{"compound": "calcite-type indium borate", "space_group": "R-3c", "method": "GW (G₀W₀@PBE)", "calculated lowest direct bandgap [eV]": 4.876}
{"compound": "Pb2HfTiO6", "space_group": "Imm2", "method": "hybrid DFT (HSE06)", "calculated lowest direct bandgap [eV]": 4.245}
{"compound": "InGa2As3", "space_group": "Imm2", "method": "PBE0", "calculated lowest direct bandgap [eV]": 1.833}
{"compound": "gallium nitride", "space_group": "P6_3/mmc", "method": "PBE0@PBE", "calculated lowest direct bandgap [eV]": 3.559, "experiment": "GaN (wurtzite, P63mc): band gap = 3.42 eV"}
{"compound": "Pb2SnO3", "space_group": "P2_1/m", "method": "HSE06@PBE", "calculated lowest direct bandgap [eV]": 2.571}
{"compound": "magnesium silicon nitride", "space_group": "R3m", "method": "PBEsol0", "calculated lowest direct bandgap [eV]": 3.418, "experiment": "MgSiN2 (Pna21): smallest direct gap = 6.35 eV (film, optical transmittance)"}
{"compound": "InGa3Se4", "space_group": "Cm", "method": "HSE06@PBE", "calculated lowest direct bandgap [eV]": 1.216}
{"compound": "HfSnO4", "space_group": "R-3m", "method": "DFT-PBE", "calculated lowest direct bandgap [eV]": 2.898}
{"compound": "ZrSnS4", "system": "sheet", "method": "DFT (r2SCAN)", "calculated lowest direct bandgap [eV]": 1.309}
{"compound": "antifluorite potassium selenide", "space_group": "Fm-3m", "system": "+3% biaxial strain in the (001) plane", "method": "PBEsol+SOC", "calculated lowest direct bandgap [eV]": 2.024}
{"compound": "Cd2BeS2Se", "space_group": "Imm2", "method": "HSE06@PBE", "calculated lowest direct bandgap [eV]": 2.556}
{"compound": "indium phosphide", "space_group": "P6_3mc", "system": "on the lattice of InAs", "method": "hybrid DFT (HSE06)", "calculated lowest direct bandgap [eV]": 0.741, "experiment": "InP (P63mc): band gap = 1.42 eV (nanostructure, 300 K, photoluminescence)"}
{"compound": "α-tin selenide", "method": "DFT (LDA)", "remark": "doubtful: the k-points may have missed a band edge, or a crossing of bands", "calculated lowest direct bandgap [eV]": 0.730, "experiment": "smallest direct gap = 1.07 eV (orthorhombic (GeS-type, Pnma), single crystal, 20 K, photoreflectance)"}
{"compound": "Ga2B3N3P2", "space_group": "Cm", "system": "at 10 GPa", "method": "DFT-PBE", "calculated lowest direct bandgap [eV]": 1.882}
{"compound": "scandium tantalate", "space_group": "Pnc2", "method": "hybrid DFT (HSE06)", "calculated lowest direct bandgap [eV]": 5.233}
{"compound": "SnSi2O6", "space_group": "C2", "method": "DFT-PBEsol", "calculated lowest direct bandgap [eV]": 3.497}
{"compound": "Y2ScGaN4", "space_group": "R-3m", "system": "-4.5% uniaxial strain along [1-100]", "method": "hybrid DFT (HSE06)", "calculated lowest direct bandgap [eV]": 2.344}
{"compound": "Zn2SSe", "space_group": "P3m1", "system": "-1.5% biaxial strain in the (0001) plane", "method": "HSE06@PBE", "calculated lowest direct bandgap [eV]": 2.555}
{"compound": "HZO", "space_group": "P2_1/m", "system": "+2.4% biaxial strain in the (010) plane", "method": "PBEsol0", "calculated lowest direct bandgap [eV]": 6.602}
{"compound": "CdSnO2", "space_group": "P4mm", "method": "DFT (r2SCAN)", "calculated lowest direct bandgap [eV]": 1.273}
{"compound": "GaBP2", "space_group": "P3m1", "method": "HSEsol", "calculated lowest direct bandgap [eV]": 1.162}
{"compound": "potassium niobate", "space_group": "Pm-3m", "system": "+2.4% uniaxial strain along [111]", "method": "GW (G₀W₀@PBE)", "calculated lowest direct bandgap [eV]": 2.975}
{"compound": "BaSrHf2O6", "space_group": "P4/mmm", "system": "-0.8% biaxial strain in the (001) plane", "method": "DFT-PBEsol", "calculated lowest direct bandgap [eV]": 3.919}
{"compound": "GaAl2N3", "space_group": "P3m1", "system": "-3% biaxial strain in the (0001) plane, other dimensions held", "method": "GLLB-SC", "calculated lowest direct bandgap [eV]": 4.729, "experiment": "GaAl2N3 (alloy, P63mc): band gap = 4.87 eV (film, optical transmittance and reflectance)"}
{"compound": "willemite-II Si3N4", "space_group": "I-43d", "method": "PBE+D3(BJ)", "calculated lowest direct bandgap [eV]": 4.162, "experiment": "Si3N4 (Fd-3m): band gap = 4.85 eV (powder, soft X-ray emission and absorption)"}
{"compound": "Hf2TiSnS8", "system": "sheet", "method": "DFT-PBEsol", "calculated lowest direct bandgap [eV]": 0.849}
{"compound": "Na2CO3", "space_group": "C2/m", "system": "+2% biaxial strain in the (010) plane", "method": "GLLB-SC", "calculated lowest direct bandgap [eV]": 8.002}
{"compound": "HgZnS2", "space_group": "P3m1", "system": "-1% uniaxial strain along [11-20]", "method": "DFT-PBE", "remark": "doubtful: the gap is so narrow that the bands may be crossed or inverted", "calculated lowest direct bandgap [eV]": 0.088}
{"compound": "Ga4TeSe3", "space_group": "P3m1", "system": "+1% biaxial strain in the (0001) plane", "method": "LDA+SOC", "remark": "doubtful: the gap is so narrow that the bands may be crossed or inverted", "calculated lowest direct bandgap [eV]": 0.065}
{"compound": "Mo4SeTe7", "space_group": "Pm", "system": "-1.6% biaxial strain in the (001) plane", "method": "HSE06@PBE", "calculated lowest direct bandgap [eV]": 1.210}
{"compound": "SnBrCl", "space_group": "P4/nmm", "method": "SCAN", "calculated lowest direct bandgap [eV]": 3.055}
{"compound": "silica", "space_group": "I4_1/amd", "method": "HSE06@PBE", "calculated lowest direct bandgap [eV]": 8.937, "experiment": "SiO2 (P42/mnm): optical gap = 8.75 eV (single crystal, 290 K, optical absorption threshold)"}